orthorhombic ZnMgO<sub>2</sub> (No. 31), -2.4% uniaxial strain along [001]; GGA-PBE; lattice constant a 3.323 Å; lattice constant b 11.46 Å; lattice constant c 5.102 Å; density 4.157 g/cm³; mean distance to the nearest neighbour 1.988 Å; shortest distance from O to its first shell of neighbours 1.978 Å
orthorhombic Si<sub>2</sub>CGe (No. 31); GGA-PBEsol; lattice constant a 3.299 Å; lattice constant b 6.399 Å; lattice constant c 5.578 Å; density 3.972 g/cm³; mean distance to the nearest neighbour 2.029 Å; shortest distance from C to its first shell of neighbours 1.919 Å
hexagonal CoMnY<sub>2</sub>O<sub>6</sub> (No. 187), +2% biaxial strain in the (11-20) plane; GGA-PBEsol (remark: not the ground state); lattice constant a 3.542 Å; lattice constant c 11.50 Å; density 5.262 g/cm³; mean distance to the nearest neighbour 1.969 Å; shortest distance from O to its first shell of neighbours 1.858 Å; longest distance from O to its first shell of neighbours 2.027 Å
cubic K<sub>2</sub>SiF<sub>6</sub> (No. 225); GGA-PBE; lattice constant a 8.261 Å; density 2.595 g/cm³; mean distance to the nearest neighbour 1.992 Å; shortest distance from Si to its first shell of neighbours 1.720 Å; longest distance from Si to its first shell of neighbours 1.720 Å [observed: a = 8.17 Å (K2PtCl6 type), density 2.7 g/cm³ (cubic hieratite)]
orthorhombic Al<sub>3</sub>PAs<sub>2</sub> (No. 44), +1% uniaxial strain along [010]; GGA-PBEsol; lattice constant a 3.965 Å; lattice constant b 12.01 Å; lattice constant c 5.572 Å; density 3.276 g/cm³; mean distance to the nearest neighbour 2.404 Å; shortest distance from Al to its first shell of neighbours 2.379 Å
LuIn3 (Pm-3m); GGA-PBEsol; lattice constant a 4.526 Å; density 9.301 g/cm³; mean distance to the nearest neighbour 3.201 Å [observed: a = 4.553 Å (diffraction)]
PbMn3Cr4O12 (Im-3); PBE+U; lattice constant a 7.517 Å
orthorhombic ZnMg<sub>5</sub>O<sub>6</sub> (No. 65), at 7.5 GPa; GGA-PBEsol; lattice constant a 4.163 Å; lattice constant b 12.49 Å; lattice constant c 4.163 Å; density 4.340 g/cm³; mean distance to the nearest neighbour 2.072 Å; shortest distance from Zn to its first shell of neighbours 2.081 Å
tetragonal ZnPdMn<sub>2</sub> (No. 123), -1.2% biaxial strain in the (001) plane; GGA-PBE (remark: not the ground state); lattice constant a 3.084 Å; lattice constant c 6.145 Å; density 8.003 g/cm³; mean distance to the nearest neighbour 2.659 Å; shortest distance from Pd to its first shell of neighbours 2.685 Å; longest distance from Pd to its first shell of neighbours 3.084 Å
rhombohedral Al<sub>4</sub>GaAs<sub>5</sub> (No. 160), +1.2% biaxial strain in the (0001) plane; GGA-PBE; lattice constant a 4.106 Å; lattice constant c 49.35 Å; density 3.817 g/cm³; mean distance to the nearest neighbour 2.486 Å; shortest distance from As to its first shell of neighbours 2.480 Å; longest distance from As to its first shell of neighbours 2.509 Å
V3Pb2O9 (Cc); PBE+U; lattice constant a 7.781 Å; lattice constant b 16.63 Å; lattice constant c 7.206 Å; β of the conventional cell 119.8 °
rhombohedral Ag<sub>2</sub>Au<sub>5</sub> (No. 166); GGA-PBE; lattice constant a 2.918 Å; lattice constant c 50.90 Å; density 15.93 g/cm³; mean distance to the nearest neighbour 2.918 Å; shortest distance from Au to its first shell of neighbours 2.918 Å; longest distance from Au to its first shell of neighbours 2.974 Å
monoclinic Ge<sub>5</sub>Se<sub>4</sub>Te (No. 12), at 1 GPa; r²SCAN; lattice constant a 13.26 Å; lattice constant b 4.006 Å; lattice constant c 9.812 Å; density 5.901 g/cm³; mean distance to the nearest neighbour 2.762 Å; change in volume -1.799 %
Nb₂WRuO₈ (Cmm2), biaxially strained by +1% in the (001) plane; GGA-PBE; lattice constant a 6.972 Å; lattice constant b 7.026 Å; lattice constant c 5.708 Å; density 7.112 g/cm³; mean distance to the nearest neighbour 2.010 Å; shortest distance from Ru to its first shell of neighbours 2.010 Å
PbSi2C3 (I-4m2); GGA-PBEsol; lattice constant a 3.267 Å; lattice constant c 14.10 Å; density 6.606 g/cm³; mean distance to the nearest neighbour 1.963 Å
hexagonal MgTe (No. 194), at 2 GPa; LDA; lattice constant a 4.753 Å; lattice constant c 5.965 Å; density 4.322 g/cm³; mean distance to the nearest neighbour 2.744 Å; shortest distance from Mg to its first shell of neighbours 2.744 Å; longest distance from Mg to its first shell of neighbours 2.983 Å [observed: MgTe (wurtzite, P63mc) at ambient pressure: density 3.85 g/cm³]
monoclinic AlGaLa<sub>2</sub>O<sub>6</sub> (No. 12), -1% biaxial strain in the (001) plane; LDA; lattice constant a 9.200 Å; lattice constant b 5.305 Å; lattice constant c 5.415 Å; density 7.225 g/cm³; mean distance to the nearest neighbour 1.986 Å; shortest distance from Al to its first shell of neighbours 1.873 Å
TaCo2As (I41/amd); GGA-PBE; lattice constant a 3.631 Å; lattice constant c 32.73 Å
orthorhombic Ba<sub>3</sub>B<sub>2</sub>N<sub>4</sub> (No. 19), +2.4% biaxial strain in the (001) plane; GGA-PBEsol; lattice constant a 4.308 Å; lattice constant b 11.23 Å; lattice constant c 14.26 Å; density 4.714 g/cm³; mean distance to the nearest neighbour 1.816 Å; shortest distance from B to its first shell of neighbours 1.345 Å [observed: Ba3B2N4 (P212121): a = 4.247, b = 11.056, c = 14.757 Å (diffraction, on the paper's own axes)]
monoclinic In<sub>2</sub>Sc<sub>2</sub>YN<sub>5</sub> (No. 8), -3% biaxial strain in the (001) plane; GGA-PBE; lattice constant a 10.61 Å; lattice constant b 3.213 Å; lattice constant c 8.139 Å; density 6.426 g/cm³; mean distance to the nearest neighbour 2.250 Å; shortest distance from N to its first shell of neighbours 2.214 Å
Pb4S3Se (Pmmm), -3.6% biaxial strain in the (001) plane; r²SCAN; lattice constant a 4.108 Å; lattice constant b 5.811 Å; lattice constant c 8.771 Å; density 7.961 g/cm³; mean distance to the nearest neighbour 2.906 Å; shortest distance from S to its first shell of neighbours 2.906 Å
ErNi2Al3 (P6/mmm); GGA-PBE; lattice constant a 8.972 Å; lattice constant c 4.058 Å [observed: a = 9.01, c = 4.049 Å (HoNi2.6Ga2.4 type)]
trigonal SnSiNSb (No. 156), at 2 GPa; rev-vdW-DF2; lattice constant a 3.716 Å; lattice constant c 7.894 Å; density 4.969 g/cm³; mean distance to the nearest neighbour 2.104 Å; shortest distance from Sn to its first shell of neighbours 2.364 Å; longest distance from Sn to its first shell of neighbours 2.364 Å
ScGeSbTe4 (I-4m2); GGA-PBEsol; lattice constant a 5.931 Å; lattice constant c 11.74 Å; density 6.031 g/cm³; mean distance to the nearest neighbour 2.925 Å
monoclinic CoV<sub>3</sub>P<sub>4</sub>O<sub>16</sub> (No. 6); PBE+U; lattice constant a 4.900 Å; lattice constant b 5.870 Å; lattice constant c 10.01 Å; β of the conventional cell 90.80 °
trigonal Sn<sub>2</sub>CuAu (No. 164), +1.5% uniaxial strain along [1-100]; GGA-PBE; lattice constant a 4.340 Å; lattice constant c 5.340 Å; density 9.616 g/cm³; mean distance to the nearest neighbour 2.719 Å; shortest distance from Sn to its first shell of neighbours 2.768 Å; longest distance from Sn to its first shell of neighbours 2.884 Å [observed: unstrained Sn2CuAu (P-3m1): a = 4.26, c = 5.269 Å (single crystal, X-ray diffraction)]
YScO3 (Pnma); GGA-PBE; lattice constant a 5.741 Å; lattice constant b 7.994 Å; lattice constant c 5.454 Å; density 4.826 g/cm³; mean distance to the nearest neighbour 2.131 Å; shortest distance from O to its first shell of neighbours 2.092 Å [observed: density 4.931 g/cm³ (perovskite, from unit-cell volume)]
TiB (Pnma), +3% biaxial strain in the (100) plane; GGA-PBE; lattice constant a 6.030 Å; lattice constant b 3.143 Å; lattice constant c 4.705 Å; density 4.370 g/cm³; mean distance to the nearest neighbour 2.107 Å; shortest distance from Ti to its first shell of neighbours 2.371 Å [observed: TiB (Pnma): a = 6.12, b = 3.06, c = 4.56 Å (diffraction, on the paper's own axes); unstrained TiB (Pnma): density 4.5 g/cm³]
HfCrCN (R3m), at 5 GPa; GGA-PBE; lattice constant a 3.137 Å; lattice constant c 14.64 Å; density 10.24 g/cm³; mean distance to the nearest neighbour 2.141 Å
VFeSb (F-43m); GGA-PBE; lattice constant a 5.795 Å; density 7.801 g/cm³; mean distance to the nearest neighbour 2.509 Å [observed: a = 5.83 Å (half-Heusler)]
Hf3Zr2C4N (Cm); GGA-PBEsol; lattice constant a 10.81 Å; lattice constant b 3.261 Å; lattice constant c 7.987 Å; density 10.56 g/cm³; mean distance to the nearest neighbour 2.288 Å; β of the conventional cell 119.5 °
orthorhombic NiCsBO<sub>3</sub> (No. 19); PBE+U; lattice constant a 7.155 Å; lattice constant b 7.168 Å; lattice constant c 7.173 Å